Computed values

indium(I) chloride, 2D sheet | HSE06@PBE | electron affinity 2.3 eV
low quartz (silica) | DFT (PBEsol) (remark: without LO-TO splitting) | highest zone-center phonon 1140 cm-1 [measured: highest zone-centre phonon = 1157 cm⁻¹ (1.5 K, infrared reflectivity fit)]
GaAlN2 [R3m], +3% biaxial strain in the (0001) plane | PET-MAD-S 1.6 (machine-learned potential) | energy relative to the unstrained cell 28.02 meV/atom | mean in-plane stress, positive in tension 13.05 GPa
ZrTi3O8 [Pm] | DFT (PBE) | formation energy -3.1 eV/atom
ScAlO3 perovskite [Pnma], +1.5% biaxial strain in the (010) plane | rigid-ion Morse (force field) | volume 10 Å³/atom [measured: unstrained ScAlO3 (Pnma): volume = 9.30 Å³/atom (283 K, diffraction)]
PtAu [P4/mmm, #123] | PET-OMAD-S (machine-learned potential) | formation energy 0.1 eV/atom
CoAg2Cu5 [P3m1] | DFT (PBE) | density of states within about 0.2 eV of the Fermi level 0.491 states/eV per atom | spin polarisation near the Fermi level -37.18 % | largest spin moment on one atom 1.734 μB
SrTiO3 [Pm-3m], on the lattice of SrMnO3 | SevenNet-l3i5 (machine-learned potential) | bulk modulus 214 GPa [measured: unstrained SrTiO3 (cubic, Pm-3m): bulk modulus = 183 GPa (polycrystal, 293 K)]
BaPbHf2O6 [P4/mmm, #123], at 10 GPa | DFT (PBEsol) (remark: doubtful) | hole mass (harmonic mean over directions) 1.456 m_e
Hg2CdTe3 [P3m1, #156], same cell size and shape as Hg2ZnTe3 | DFT (PBEsol) | bulk modulus 57 GPa
zinc-blende NiO [F-43m] | AM05 | volume 11 Å³/atom [measured: NiO (Fm-3m): volume = 9.12 Å³/atom (diffraction)]
RuIrSi4 [R-3m] | DFT (PBEsol) | density 7.507 g/cm³ | mean distance to the nearest neighbour 2.452 Å | lattice constant a 3.825 Å | lattice constant c 21.24 Å | mean distance from the Ir site to its 8 nearest neighbours 2.467 Å
SnReS2Se2 [P3m1, #156], -3% uniaxial deformation along [11-20] | r2SCAN+rVV10 | density of states at the Fermi level 0.406 states/eV per atom
Sn2Sb2O5 [P-3m1, #164] | rVV10 | volume 17 Å³/atom
alpha-sodium disulfide [P-62m, #189], biaxially strained by +1% in the (0001) plane | DFT (PBE) | calculated smallest direct gap 1.747 eV
SnGe [P2/c, #13] | DFT (PBE) | density of states within about 0.2 eV of the Fermi level 0.473 states/eV per atom
beta-TaNO [P2_1/c, #14] | DFT (PBE) (remark: without LO-TO splitting) | highest zone-center phonon 809 cm-1 [measured: highest zone-centre phonon = 835 cm⁻¹ (powder, Raman at ambient conditions)]
cadmium zirconate [R3c, #161], biaxially strained by -0.5% in the (10-10) plane | MACE-MPA-0+D3(BJ) (machine-learned potential) | energy relative to the unstrained cell 0.464 meV/atom | mean in-plane stress, positive in tension -1.113 GPa
geikielite (magnesium titanate) | DFT (PBE) | density 3.797 g/cm³ | mean distance to the nearest neighbour 1.913 Å | lattice constant a 5.096 Å | lattice constant c 14.02 Å | mean distance from the Mg site to its 6 nearest neighbours 2.120 Å [measured: density = 3.84 g/cm³ (rhombohedral), a = 5.056, c = 13.902 Å (geikielite, powder, 298 K, average of database entries)]
Fe4Co3Pt [P4/mmm, #123] | MACE-MPA-0 (machine-learned potential) | volume 12 Å³/atom
rutile-type cobalt(II) fluoride, biaxially strained by +1.6% in the (001) plane | r2SCAN+rVV10 | volume 12 Å³/atom [measured: unstrained CoF2 (P42/mnm): volume = 11.69 Å³/atom (diffraction)]
MgCd2ZnS4 [P3m1, #156], P3m1 ordered phase, 10% dissimilar pairs | WC (remark: doubtful: it includes the strain energy of another functional's geometry) | energy relative to the P3m1 order with 40% unlike pairs 0.240 meV/atom
paraelectric antimony sulfoiodide | SevenNet-l3i5+D3(BJ) (machine-learned potential) | volume 29 Å³/atom [measured: volume = 29.49 Å³/atom (diffraction)]
aluminum [Fm-3m, #225] | revPBE | volume 17 Å³/atom [measured: volume = 16.41 Å³/atom (diffraction)]
KLaZr2O6 [P4/mmm, #123] | optB88-vdW (remark: doubtful) | hole mass (harmonic mean over directions) 1.686 m_e
GeSi2 [Cm] | DFT (PBEsol) | shortest distance from Ge to its first shell of neighbours 2.374 Å | longest distance from Ge to its first shell of neighbours 2.426 Å
Pd6GeBi [R-3m], -1.5% biaxial strain in the (0001) plane | DFT (r2SCAN) | strain normal to the (0001) plane 1.729 %
MoZrTaTe6, 2D sheet | DFT (PBE) | calculated band gap 0.0 eV
Al2PSb [R3m, #160], +3.6% shear deformation between [1-100] and [11-20] | GW (G₀W₀@PBE) | calculated smallest direct gap 0.918 eV
CrMn4Co10Ga5 [R-3m, #166] | DFT (PBE) | formation energy -0.2 eV/atom
SrBaRhO4 [I4mm, #107], biaxially strained by +1.2% in the (001) plane | DFT (PBEsol) (remark: doubtful) | density of states within about 0.2 eV of the Fermi level 0.605 states/eV per atom | spin polarisation near the Fermi level -29.11 % | largest spin moment on one atom 0.487 μB
B1 scandium antimonide, -1% uniaxial deformation along [001] | DFT (LDA) | volume 24 Å³/atom [measured: unstrained ScSb (Fm-3m): volume = 24.87 Å³/atom (diffraction)]